AsSe (arsenic monoselenide) (P21/c), -1% uniaxial strain along [010] by rev-vdW-DF2 => atomic volume 25.9 Å³ per atom [experiment: unstrained AsSe (P21/c): volume = 26.63 Å³/atom (diffraction)]
MgAl2O4 (magnesium aluminium oxide) (Cmcm), +2.4% biaxial strain in the (001) plane by PET-MAD-S 1.6 (machine-learned potential) => atomic volume 8.8 Å³ per atom [experiment: unstrained MgAl2O4 (Fd-3m): volume = 9.87 Å³/atom (diffraction)]
D022 NbPd3 (I4/mmm) by AM05 => atomic volume 14.9 Å³ per atom [experiment: volume = 14.90 Å³/atom (diffraction)]
PbCdSe2 (P4/mmm) by PET-OMat-S (machine-learned potential) => elastic stiffness c44 16.88 GPa, Poisson's ratio (Hill) 0.278, polycrystalline P-wave velocity 3.335 km s⁻¹, v_t (polycrystal) 1.851 km s⁻¹, elastic-constant Debye temperature T_D 204.5 K
LaNi2Ge (Cmcm), +0.8% biaxial strain in the (001) plane by DFT (r2SCAN) => atomic volume 18.0 Å³ per atom
Cu2CdHfSe4 (I-42m), +1% uniaxial strain along [001], other dimensions held by hybrid DFT (HSE06) => calculated minimum direct energy gap 2.115 eV, E(ε) − E(0) 0.349 meV/atom, uniaxial tensile stress (negative in compression) 0.699 GPa
Co3Ga (Cmcm) by DFT-PBEsol => theoretical density 9.335 g/cc, average distance from each atom to its closest neighbor 2.383 Å, lattice constant b 7.390 Å, unit cell dimension c 3.670 Å, average distance from the Ga site to its 10 nearest neighbors 2.467 Å
Sr3Ta2HfO9 (P-3m1) by hybrid DFT (HSE06) (remark: without LO-TO splitting) => highest Γ-point phonon frequency 791 1/cm
BaCa2Ga4 (Immm) by DFT-PBEsol => atomic volume 26.8 Å³ per atom
CsInCl3 (R-3) by r2SCANh => calculated VBM–CBM gap 2.23 eV [experiment: CsInCl3 (charge-ordered distorted double perovskite, I4/m): optical gap = 2.9 eV (300 K, optical absorbance in diamond anvil cell)]
Ti2Co2Cu2PbAl (P-4m2) by DFT-PBEsol => D(E) averaged from about 0.2 eV below to about 0.2 eV above E_F 0.610 states/eV per atom
PtAgF6 (R-3) by DFT-PBEsol => calculated VBM–CBM gap 0.00 eV
WNi4Al3 (I4/mmm), -2% uniaxial strain along [001] by PBEsol+DMFT => largest persistent d-electron local moment in the paramagnet 0.048 μB, largest instantaneous d-shell moment m_inst 0.987 μB, quasiparticle mass enhancement factor m*/m_b 1.164
In3AuAl2Sb6 (Pmm2) by DFT (r2SCAN) => enthalpy of formation -0.14 eV/atom
MgGa2Te4 (I422), at 4 GPa by AM05 => D(E) averaged from about 0.2 eV below to about 0.2 eV above E_F 0.093 states/eV per atom
LiAgScAlSe4 (Ama2) by PET-MAD-S 1.6 (machine-learned potential) => atomic volume 25.6 Å³ per atom